Simulation summary

Ti₃ReAu₂ in P4/mmm, no. 123 by DFT-PBEsol -> calculated band gap 0.00 eV
fluorite-type LaH2 in Fm-3m by BEEF-vdW -> volume 15.3 Å³/atom; vs experimental value: volume = 15.09 Å³/atom (diffraction)
B₄PAsSb₂ in Amm2, no. 38, +0.75% (010) biaxial strain by DFT-r2SCAN (remark: without LO-TO splitting) -> top optical phonon 695 cm-1
MgLa₂SnO₆ in R3̄, no. 148, [0001] axis strained uniaxially by +2.4% by DFT-PBEsol -> calculated band gap 4.12 eV
lanthanum lutetium oxide in P6̄m2, no. 187 by r²SCAN+D3(BJ) -> mean electronic relative permittivity 3.446, long-wavelength refractive index (mean over directions) 1.856, birefringence (extraordinary less ordinary index) 0.242
TiNbSi4 in P-1 by vdW-DF (remark: doubtful: it includes the strain energy of another functional's geometry) -> energy of mixing from NbSi2 and TiSi2 in the Cmcm structure 3.301 meV/atom
Na₂LiRhH₆ in P3̄m1, no. 164, under biaxial strain of +1.6% in the (0001) plane, other dimensions fixed by AM05 -> lowest optical phonon at the zone centre (negative if imaginary) 109.1 cm⁻¹
InGaAl2N4 in R-3m, +1% biaxial strain in the (0001) plane by DFT-r2SCAN -> calculated band gap 2.58 eV
fluorite-type barium bromide in Fm3̄m, no. 225 by DFT-HSE06 -> calculated smallest direct gap 5.941 eV
Na₂SnCl₅F in Cm, no. 8 by DFT-r2SCAN -> volume 23.5 Å³/atom
Ta₂CrRu in Fm3̄m, no. 225, at the lattice parameters of Ta₂WRu by rMS-RPBEl -> calculated band gap 0.00 eV
Ba2PbF6 in Immm, +1.6% biaxial strain in the (010) plane by DFT-r2SCAN -> energy relative to the unstrained cell 3.025 meV/atom, mean in-plane stress, positive in tension 1.587 GPa
zinc sulfide in P3m1, no. 156, +2% (112̄0) biaxial strain by HSEsol -> calculated band gap 3.02 eV; vs experimental value: unstrained ZnS (β, zincblende, F-43m): band gap = 3.84 eV
SnSi₇ in I4̄2m, no. 121, at 1 GPa by DFT-r2SCAN (remark: without LO-TO splitting) -> top optical phonon 512 cm-1
YScIn₂N₄ in P2/m, no. 10, +2.4% (001) biaxial strain by PET-OMat-S+D3(BJ) (machine-learned potential) -> volume 13.2 Å³/atom
AgAl3As2Te2 in P-4m2 by PET-MAD-S 1.6 (machine-learned potential) -> energy of formation -0.51 eV/atom
Ag2Cu2TiTe4 in I-42m, +0.75% biaxial strain in the (001) plane by DFT-PBEsol -> lowest optical phonon at the zone centre (negative if imaginary) 47.28 cm⁻¹
CdSiPSb in I2₁2₁2₁, no. 24, at the lattice parameters of CdSiPAs by DFT-HSE06 -> calculated band gap 1.07 eV
TaWN in P31m, no. 157, at the lattice parameters of TaNbN by DFT-PBEsol -> resistivity from phonons at 300 K (in the basal plane) 81.20 μΩ cm, resistivity from phonons at 300 K (along c) 48.27 μΩ cm, electron-phonon coupling constant λ 0.778, electrons' mean free path at 300 K 2.562 nm
NbVMo2 in Fm-3m by MACE-MPA-0 (machine-learned potential) -> energy of formation -0.10 eV/atom
ZnHgO₂ in C2/c, no. 15 by AM05 -> energy of formation -0.86 eV/atom
Y₂NiAuC in P4/mmm, no. 123, at the lattice parameters of Y₂NiCuC by DFT-HSE06 -> density of states within about 0.2 eV of the Fermi level 0.426 states/eV per atom, spin polarisation near the Fermi level 23.86 %, largest spin moment on one atom 0.555 μB
Ga₃AlP₃As in Amm2, no. 38 by DFT-r2SCAN -> energy of formation -0.55 eV/atom
Li₂NaTaS₄ in P4̄2m, no. 111 by r²SCAN+D3(BJ) -> static permittivity 3.7